First-principles data

| compound | space group | system | functional | result | lab value |
|---|---|---|---|---|---|
| P2 Rh3 Si1 Ti3 | #189 | - | r²SCAN+rVV10 | magnetic moment 0.00 Bohr magnetons per atom | - |
| ordered Sr₀.₅Ca₀.₅NbO₃ | #31 | - | DFT (r2SCAN) | magnetic moment 0.00 Bohr magnetons per atom | - |
| Ag1 Au3 Rb3 | #63 | - | r²SCAN+rVV10 | density ρ 7.36 g cm⁻³; energy above the lowest-energy combination of other phases 28 meV/atom; atomization energy per atom 2.62 eV per atom; total DOS at the Fermi energy 0.24 per eV per atom | - |
| La4Ti3O12 | R-3 | - | r²SCAN, at 300 K with vibrations | r2SCAN volume at 300 K including vibrational effects 12.48 Å^3/atom | volume = 12.33 Å³/atom (diffraction) |
| Cu1 Fe2 In1 Se4 | #121 | - | DFT (r2SCAN) | magnetic moment 0.00 Bohr magnetons per atom | - |
| C1 Li1 Mg6 Sc1 Ti2 | #156 | - | DFT (r2SCAN) | density ρ 2.33 g cm⁻³; energy above the lowest-energy combination of other phases 47 meV/atom; atomization energy per atom 3.17 eV per atom; total DOS at the Fermi energy 0.54 per eV per atom | - |
| Al1 Si3 W2 | #99 | - | DFT (r2SCAN) | ΔE_f -0.27 eV per atom | - |
| NaLaSn2(P2S6)2 | P1 | gap: HSE06, wavelength: 1550, thickness: 500 | DFT (r2SCAN) | calculated E_P at the smallest direct gap 0.05 eV | - |
| B2 Cs5 O10 Sc1 W1(001) surface | #4 | - | DFT (r2SCAN) | surface formation energy 0.19 J/m² | - |
| Sb3 Te2 | #166 | - | DFT (r2SCAN) | rms Fermi velocity 7.58 10⁵ m/s; unscreened plasma frequency along a 5.35 eV; Drude plasma frequency for E ∥ b 5.35 eV; unscreened plasma frequency along c 4.83 eV | - |
| Lu4B6O15 | R3 | - | DFT (r2SCAN) | atomic volume 14.0 Å^3/atom | - |
| Cs3KNa2Y2(O2)F10 | C2/c | (100) surface | r²SCAN+rVV10 | surface formation energy 0.47 J/m² | - |